First-principles data

When ordered Ge0.1Si0.9 (I-4) is calculated with GLLB-SC, the orientationally averaged effective hole mass (harmonic average) is 0.228 m0.

When aluminum nitride (biaxially strained by -0.75% in the (0001) plane) is calculated with MEAM (force field), the V/N is 10.4 Å3/atom. Experiment gives unstrained AlN (P63mc) a volume of 10.43 Å³/atom (diffraction).

We ran revTPSS on Pb2ZnSeTe2 (P3m1) and found that its orientationally averaged effective hole mass (harmonic average) is 0.574 m0.

We ran PBE+U on potassium hexafluorovanadate(V) (P4_2/mcm) and found that its V/N is 16.8 Å3/atom.

When Ag3CuIn8 (C222) is calculated with PBE+D3(BJ) (remark: doubtful: it includes the strain energy of another functional's geometry), the E_form is 0.00 eV/atom.

When ordered AlP0.5As0.5 (R3m) (under uniaxial strain of -3% in the [0001] direction) is calculated with GW (G0W0 from PBE), the calculated minimum direct band gap is 2.773 eV.

We ran LDA on SrPbTi2O6 (P4/mmm) (remark: doubtful) and found that its orientationally averaged effective hole mass (harmonic average) is 1.418 m0.

When calcium bromide chloride (P2/m) (biaxially strained by +2.4% in the (001) plane) is calculated with GGA-PBEsol, the maximum first-shell bond length around bromine is 2.886 Å and the out-of-plane strain normal to (001) is -4.298 %.